crystal & symmetry & case & lab value & method & remark & result \\
\hline
Y3AsTe2 & P-3m1 & +0.75% biaxial strain in the (0001) plane & - & HSE06 & - & lowest optical phonon at the zone centre (negative if imaginary) 82.87 cm⁻¹ \\
BeHg3S2Te2 & R3m & on the lattice of BeCd3S2Te2 & - & PBEsol & - & lowest optical phonon at the zone centre (negative if imaginary) 12.16 cm⁻¹ \\
RbGaC₂O₆ & R3̄ & on the lattice of RbAlC2O6 & - & r2SCAN & - & static dielectric constant 6.4 \\
KScSe2 & R-3m & on the lattice of KScS2 & - & r2SCAN & without LO-TO splitting & highest zone-center phonon 314 cm-1 \\
HgAl4As4S & R3m & - & - & r2SCAN & - & electron effective mass 0.16 m_e \\
In₂GaN₃ & P3̄m1 & - & - & GW (G₀W₀@HSE06) & - & theoretical band gap 1.53 eV \\
ZrTi2O & Imma & - & - & r2SCAN & doubtful: the cells may differ in a second way, such as a distortion that only some of them made, so their differences needn't come from the stated change & mean distance from Ti to its 2 nearest neighbours 2.063 Å \\
Y₂In₃Ga₃N₈ & P3m1 & - & - & PBEsol & - & elastic Debye temperature 359.9 K \\
Ga₄AlP₂As₃ & R3m & -3% biaxial strain in the (0001) plane & - & SevenNet-l3i5 (machine-learned potential) & - & lowest optical phonon at the zone centre (negative if imaginary) 42.18 cm⁻¹ \\
CsBeBrCl₂ & Cc & -2.4% uniaxial strain along [100] & - & r2SCAN & - & lattice constant a 7.246 Å; lattice constant b 14.12 Å; lattice constant c 6.037 Å; density 3.148 g/cm³; mean distance to the nearest neighbour 2.341 Å; shortest distance from Cs to its first shell of neighbours 3.542 Å \\
HfTaNbC₃ & P3̄m1 & - & - & MS-B86bl & - & volume 11.5 Å³/atom \\
monoclinic barium bismuthate & C2/m & +1% biaxial strain in the (001) plane & - & r2SCAN & - & lowest optical phonon at the zone centre (negative if imaginary) 39.37 cm⁻¹ \\
BaAg₂P₄ & Fddd & - & - & r2SCAN & without LO-TO splitting & highest zone-center phonon 447 cm-1 \\
Au₂SnGeTe₄ & Fmm2 & on the lattice of Ag2SnGeTe4 & - & PET-OMat-S (machine-learned potential) & without LO-TO splitting & highest zone-center phonon 191 cm-1 \\
FeCo₂PdN & P4/mmm & - & - & r²SCAN+rVV10 & - & volume 10.9 Å³/atom \\
ZrZn2Si & P4/mmm & on the lattice of TiZn2Si & - & optB88-vdW & - & density of states within about 0.2 eV of the Fermi level 0.235 states/eV per atom; mean Fermi velocity 8.583 10⁵ m/s \\
Y₂SiSe & R3̄m & - & - & LDA & - & density of states within about 0.2 eV of the Fermi level 0.247 states/eV per atom; mean Fermi velocity 4.561 10⁵ m/s \\
VFe₃ & Pm3̄m & - & - & SCAN & doubtful & magnetic moment 1.19 μB/atom \\
Ge₂N₂O & Imm2 & +1.6% biaxial strain in the (001) plane & - & r2SCAN & - & energy relative to the unstrained cell 4.582 meV/atom; mean in-plane stress, positive in tension 3.534 GPa \\
wurtzite CdS & P63mc & +1% uniaxial strain along [0001] & unstrained CdS (hexagonal, P63mc): band gap = 2.42 eV & HSE06 & - & theoretical smallest direct gap 2.190 eV \\
CdTiTeO6 & P312 & - & - & SevenNet-0 (machine-learned potential) & - & elastic constant C44 25.39 GPa; Poisson's ratio (Hill average) 0.337; longitudinal speed of sound in a polycrystal 5.325 km/s; transverse speed of sound in a polycrystal 2.639 km/s; elastic Debye temperature 376.4 K \\
InAl₃P₂Sb₂ & P4̄m2 & - & - & PET-OMat-S (machine-learned potential) & - & formation energy -0.25 eV/atom \\
CuIn₃P₂S₂ & P4̄m2 & - & - & PET-OMat-S (machine-learned potential) & - & lowest optical phonon at the zone centre (negative if imaginary) 54.24 cm⁻¹; mean lattice thermal conductivity at 300 K 8.207 W/(m K); lattice thermal conductivity across the c axis at 300 K 8.823 W/(m K); lattice thermal conductivity along the c axis at 300 K 6.974 W/(m K); mean lattice thermal conductivity at 300 K with a single isotope of each element 8.235 W/(m K) \\
NaMg₂AlS₄ & I4̄2m & - & - & r2SCAN & - & lattice constant a 5.980 Å; lattice constant c 10.15 Å; density 2.076 g/cm³; mean distance to the nearest neighbour 2.364 Å \\
Ti₂CAs & P6₃/mmc & - & - & LDA & - & formation energy -1.03 eV/atom \\
beta′-molybdic oxide & - & +2% biaxial strain in the (001) plane & unstrained MoO3 (Pnma): electronic permittivity = 5.31, refractive index = 2.3 & r2SCAN & - & lowest optical phonon at the zone centre (negative if imaginary) 24.54 cm⁻¹; mean electronic relative permittivity 5.255; long-wavelength refractive index (mean over directions) 2.292 \\
CaHgAsCl & R3̄m & - & - & r²SCAN+D3(BJ) & - & volume 24.6 Å³/atom \\
MgPbSeS & I4₁md & on the lattice of MgCdSeS & - & TASK & - & theoretical band gap 1.42 eV \\
CoPt & Pmma & - & CoPt (P4/mmm): volume = 13.34 Å³/atom (diffraction) & r2SCAN & not the ground state & volume 13.4 Å³/atom \\
Pb₃HgS₂Se₂ & R3m & - & - & r²SCAN+SOC & doubtful & electron effective mass 0.26 m_e \\
Hf₂TiN₂ & R3̄m & - & - & HSE06 & - & theoretical band gap 0.00 eV \\
TiMo₂ & P4/nmm & - & - & HSE06 & - & theoretical band gap 0.00 eV \\